First-principles data

Q: What does r2SCAN+D3(BJ) give for Mg4Se2I3Br (Cm, No. 8)?
A: The m_h* (harmonic average over directions) is 0.605 m_0, the G_VRH is 14.82 GPa, the Hill Young's modulus E_H is 37.17 GPa, the mixing energy relative to Mg2SeI2 and Mg2SeBr2 in the P-3m1 structure is 3.148 meV per atom and the ν_H is 0.254.

Q: What does PBEsol give for the (010) surface of SnGeSeTe (R3m) (6.3 Å film)?
A: The specific surface energy is 0.4 J m-2.

Q: What does HSE06 give for γ-TeO2 (P212121, No. 19)?
A: The lattice parameter a is 4.489 Å, the b lattice parameter is 4.938 Å and the lattice constant c is 8.905 Å.
In experiments on it, a = 4.351, b = 4.898, c = 8.576 Å (diffraction, on the paper's own axes).

Task: estimate the r2SCAN result for Al2GaCu8 (P-1, No. 2).
Answer: theoretical E_g 0.0 eV

Task: estimate the PBEsol result for Sn incorporated on the Pb sublattice (Sn_Pb) in PbCaBa (Pnma, No. 62) (1 in 8).
Answer: theoretical largest energy gap near the Fermi level 0.215 eV and theoretical ε(lowest unoccupied) − ε(highest occupied) 0.215 eV

Task: estimate the DD-PBE0 result for Cu2BeBr4 (I-42m, No. 121).
Answer: theoretical largest energy gap near the Fermi level 4.341 eV and theoretical ε(lowest unoccupied) − ε(highest occupied) 4.341 eV

Task: estimate the PBEsol result for a neutral Ar interstitial in MgZr3C2 (P63/mmc) (36-atom cell).
Answer: N(E) within ~0.4 eV of E_F 0.526 states/eV per atom

Q: What does PBEsol give for the neutral As vacancy (V_As) (next to 3 Al and 1 Ga) in AlGa2B2As5 (R3m, No. 160) (30-atom cell, from the pure elements)?
A: The formation energy E_f is 2.0 eV.